tetragonal Sc3RhGa2 (P4/mmm) was studied in optB88-vdW, where its computed band gap equals 0.0 eV.

Within DFT-HSE06, monoclinic ordered Sr0.75Ca0.25Se2 (P2) (ε_[001] = +1.6%, uniaxial) is found to have a computed band gap of 1.5 eV.

Within HISS, monoclinic ordered BaGa2Te1.5Se2.5 (Pm) is found to have a computed band gap of 2.4 eV.

Within DFT (LDA), GeSbTe3 (P21/m) (at 2 GPa) is found to have a computed band gap of 0.0 eV.

tetragonal TaNi4Al5 (P4/mmm) was studied in HISS+SOC, where its computed band gap equals 0.0 eV.

tetragonal Mg2YZn3 (P4/mmm) was studied in DFT-HSE06, where its computed band gap equals 0.0 eV.

Within DFT-HSE06, trigonal NaMgTeI (P3m1) is found to have a computed band gap of 3.4 eV.

orthorhombic Sc2ZrTe4 (Cmmm) was studied in DFT-HSE06, where its computed band gap equals 0.0 eV.

Within DFT-HSE06, wolframite-type nickel(II) molybdate (P2/c) (ε_[100] = -2.4%, uniaxial) (remark: not the ground state) is found to have a computed band gap of 3.0 eV. Experiment gives unstrained NiMoO4 (P2/c) a band gap of 1.7 eV (polycrystal, 295 K, optical reflectance edge).

Within DD-RSH-CAM, LN-type zinc metatitanate (ε_[1-100] = +1.6%, uniaxial) is found to have a computed band gap of 5.8 eV. In the lab, unstrained ZnTiO3 (R-3) shows a band gap of 3.1 eV.

CdZn4STe4 (Imm2) was studied in SG4, where its computed band gap equals 1.0 eV.

Within DFT (LDA), trigonal ordered Al0.25Ga0.75P0.5As0.5 (P3m1) (under 4 GPa) is found to have a computed band gap of 0.9 eV.